* MgCd2Sn2Se5 [R3m], (11-20) facet, 4.1 Å slab: HSE06 calculated smallest direct gap 2.769 eV
* Ge3Si6C [R3m], (11-20) facet, 7.5 Å slab: HSE06 (remark: doubtful) calculated smallest direct gap 0.272 eV
* AgSbS2 [P2/c], (001) facet, 16.2 Å slab: HSEsol calculated smallest direct gap 1.449 eV; vs measured: bulk AgSbS2 (miargyrite, monoclinic, Cc): band gap 1.72 eV (powder, diffuse reflectance spectroscopy)
* CaIrO3-type MgGeO3, (110) facet, 8.1 Å slab: HSE06 calculated smallest direct gap 3.787 eV; vs measured: bulk MgGeO3 (Pbca): optical gap 5.68 eV (polycrystal, 295 K, diffuse reflectance)
* RbBeI3 [C2/m], (001) facet, 18.0 Å slab: MS1 calculated smallest direct gap 4.836 eV
* Pb3TeO4I2 [Amm2]: HSE06 calculated smallest direct gap 2.966 eV
* Sn2Se3 [Pnma], (001) facet, 14.3 Å slab: r2SCAN calculated smallest direct gap 0.740 eV
* ordered Cd0.8Zn0.2S0.2Se0.8 [R3m], (11-20) facet, 8.4 Å slab: LDA calculated smallest direct gap 1.384 eV
* ZrSHBr [R3m], 2D sheet, layer count 2: vdW-DF3-opt1 calculated smallest direct gap 0.606 eV
* ScIn2N3 [Immm], (010) facet, 11.6 Å slab: SCAN+rVV10 calculated smallest direct gap 0.982 eV
* LiInSe2 [R-3m], (10-10) surface, 5.6 Å film: HSEsol calculated smallest direct gap 1.397 eV; vs measured: bulk LiInSe2 (Pna21): band gap 2.83 eV (298 K)
* Cs2ZnSi [Cmcm]: r2SCAN calculated smallest direct gap 0.790 eV
* K3OBr [P4/mbm], (101) facet, 10.6 Å slab: AM05 (remark: doubtful) calculated smallest direct gap 1.114 eV
* ZrMoN2 [P31m]: HSE06 calculated smallest direct gap 0.688 eV, hole mass (harmonic mean over directions) 0.395 m_e
* CsTiSeS2 [P-1], (100) facet, 5.4 Å slab: AM05 calculated smallest direct gap 1.145 eV
* ordered Zr0.5Ti0.5O2 [P-421m]: HSE12 calculated smallest direct gap 4.537 eV; vs measured: Zr0.5Ti0.5O2 (alloy, Pbcn): band gap 3.65 eV (diffuse reflectance at room temperature)
* CaZrP2, (11-20) film, about 9 Å thick (on the ordered crystal's own axes), with Cd for the outermost Ca: HSE06 calculated smallest direct gap 0.362 eV
* BaLaNO [R3m], (11-20) facet, 5.7 Å slab: HISS calculated smallest direct gap 1.747 eV
* ordered Cd0.6Zn0.4S0.2Se0.8 [R3m]: HSE06 calculated smallest direct gap 1.638 eV
* ordered Rb0.2K0.8F [C2/m], (100) facet, 11.0 Å slab: HISS calculated smallest direct gap 6.508 eV
* ordered In0.6Al0.4Sb [R3m]: optB86b-vdW calculated smallest direct gap 0.158 eV
* ordered InP0.2As0.6Sb0.2 [Imm2], (100) facet, 8.7 Å slab: r2SCAN calculated smallest direct gap 0.965 eV
* K2MgGeS4 [C2]: r2SCAN+D3(BJ) calculated smallest direct gap 3.442 eV
* Rb2TeSe2 [Cmc21]: MS0 calculated smallest direct gap 1.242 eV